## hexagonal PbTaSe2 (P-6m2, hexagonal)
LDA results
atomic volume: 23.2 Å³ per atom
observed: volume 23.96 Å³/atom (diffraction)

## rhombohedral Bi4Au4Hf2SrBa (R3m, rhombohedral), on the lattice of BaSrHf2Pt4Bi4
PBE results
calculated E_gap: 0.00 eV